Simulation summary

At the r²SCAN level, AuLa2 (Fm-3m, cubic) (remark: doubtful) shows an avg. Fermi velocity vF of 3.062 10⁵ m/s.
At the PET-OMat-S (machine-learned potential) level, Cs2TlInTe2 (Pm) shows a heat of formation of -0.66 eV/atom.
At the r²SCAN level, BiCaS3 (C2/m, monoclinic) shows a CBM effective mass of 0.49 m_e.
According to TM, AlGa2Mo (I4/mmm, tetragonal) has a heat of formation of -0.21 eV/atom.
At the r²SCAN level, AsBaO6Rh (P312, trigonal) shows an atomic volume of 14.3 A^3/atom.
According to BEEF-vdW, AlSBr (C2/m) has an atomic volume of 30.1 A^3/atom.
According to HSE06, F8Li5Y (I-4m2, tetragonal) has a heat of formation of -3.37 eV/atom.
According to r²SCAN, Ba3Se5V (I4/mcm, tetragonal) has a magnetic moment per atom of 0.11 μB per atom.
At the PBEsol level, CdSSeSr (R3m, rhombohedral) shows a theoretical Eg (direct) of 1.743 eV.
According to PBEsol, F6HfLiNa (P312, trigonal) has a bulk elastic modulus of 50 GPa.
According to optB86b-vdW, chromium monoselenide (P63/mmc, hexagonal) (remark: not the ground state) has a magnetic moment per atom of 1.74 μB per atom.
According to PBEsol, BiO2SY (P3m1, trigonal) has a low-frequency dielectric constant of 27.5.
At the HISS+SOC level, Al4Ta (I4/m, tetragonal) shows a theoretical energy gap of 0.00 eV.
According to r2SCAN+rVV10, CdCu2S2Se2Ti (Fmm2, orthorhombic) has a heat of formation of -0.79 eV/atom.
According to r2SCAN+D3(BJ), ZrSn2Se4Te2 (P3m1) (+1.5% biaxial strain in the (0001) plane) has a lowest zone-center optical phonon frequency (negative if imaginary) of 16.85 1/cm.
According to mBJ, beryllium sulphide (Fm-3m, cubic) has a theoretical Eg (direct) of 4.768 eV.
At the PBEsol level, Au3Ru (Pm-3m, cubic) (in the RuPt3 lattice) shows a lowest zone-center optical phonon frequency (negative if imaginary) of 121.1 1/cm, an electron-phonon interaction constant lambda of 0.311 and an electron mean free path at 300 K of 5.423 nm.
According to optB86b-vdW, AlAsGa4P4 (Imm2, orthorhombic) (under biaxial strain of -1.6% in the (010) plane) has a theoretical Eg (direct) of 1.272 eV.
In the lab, unstrained V2O5 (P21/m) shows a highest zone-centre phonon of 1017 cm⁻¹ (powder, Raman spectroscopy). According to r2SCAN+D3(BJ), β-vanadia (under biaxial strain of +1.2% in the (001) plane) (remark: without LO-TO splitting) has a highest Γ-point phonon frequency of 1100 1/cm.
According to HSE06, D019 InTi3 has a near-Fermi-level density of states (DOS, window half-width ≈ 0.2 eV) of 0.479 states/eV per atom.
At the rev-vdW-DF2 level, Hf2S3 (R-3m, rhombohedral) shows a near-Fermi-level density of states (DOS, window half-width ≈ 0.2 eV) of 0.283 states/eV per atom.
At the AM05 level, AuBiCs2 (Cmcm, orthorhombic) shows an atomic volume of 44.4 A^3/atom.
According to PBEsol, EuMn2Sb2 (P3m1, trigonal) (remark: doubtful) has a density ρ of 6.862 g/cm³, a lattice constant c of 7.353 angstrom and a mean distance d_avg of the 6 nearest atoms from the Eu site of 3.176 angstrom.
According to MACE-MPA-0 (machine-learned potential), Hg2Pd3 (C2/m, monoclinic) has a GH of 29.18 GPa, a VRH Young's modulus of 80.60 GPa, a νH of 0.381, a longitudinal wave speed cL in a polycrystal of 3.340 km/s, a shear sound speed (polycrystalline) of 1.464 km/s and a Debye temperature from elastic constants of 189.3 K.